Computed values

r2SCAN predicts that monoclinic SrBi2NiSe5 (P2_1/c, monoclinic) has a calculated lowest direct bandgap of 0.91 eV.

r2SCAN+rVV10 predicts that monoclinic Sn3O4 (C2/m, monoclinic) has a compression modulus of 42 GPa.

r2SCAN+U gives CaMn2F6 (P-3m1) a ρ of 4.00 g/cm3.

r2SCAN predicts that MgCu2Ag (P3) has a cell volume per atom of 15 Å^3/atom.

r2SCAN+rVV10 gives tetragonal In2SnTe (I-42d, tetragonal) a ρ of 5.49 g/cm3, an energy above the lowest-energy combination of other phases of 19 meV atom⁻¹ and an E_coh of 2.99 eV per atom.

HSE06 gives tetragonal CdZnGe2P4 (I-4, tetragonal) a calculated lowest direct bandgap of 1.89 eV, a ρ of 4.36 g/cm3 and an energy above the lowest-energy combination of other phases of 10 meV atom⁻¹.

r2SCAN+rVV10 gives Mn2CrSbS6 (I212121) an enthalpy of formation of -0.7 eV per atom.

r2SCAN+U predicts that HoCdMnScO6 (P-1) (remark: 4f moments left out; the magnetic order is undecided) has a net magnetization of 0.1 μB/atom.

r2SCAN gives monoclinic Sc6MnNi (P2_1/m, monoclinic) a ρ of 3.73 g/cm3, an energy above the lowest-energy combination of other phases of 27 meV atom⁻¹, an E_coh of 4.13 eV per atom and a DOS(EF) of 0.93 per eV per atom.

r2SCAN+U predicts that Na3BiNi2O6 (C2/m) has a cell volume per atom of 11 Å^3/atom.

r2SCAN+rVV10 gives FeSO4·5H2O (P-1) (remark: the magnetic order is undecided) a net magnetization of 0.2 μB/atom.

r2SCAN+rVV10 predicts that InSn3Sb (R-3m) has a compression modulus of 45 GPa.

r2SCAN gives the tetragonal NbTc2(103) surface (I4/mmm, tetragonal) a vacuum work function of 4.6 eV.

r2SCAN gives cubic ZnV4S8 (F-43m, cubic) a cell volume per atom of 18 Å^3/atom.

r2SCAN+rVV10 gives rock-salt PbSe (Fm-3m) a cell volume per atom of 29 Å^3/atom. When PbSe (Fm-3m) is measured, the volume is 28.67 Å³/atom (298 K, diffraction).

r2SCAN gives monoclinic SrZr2O5 (C2/m, monoclinic) an enthalpy of formation of -3.5 eV per atom.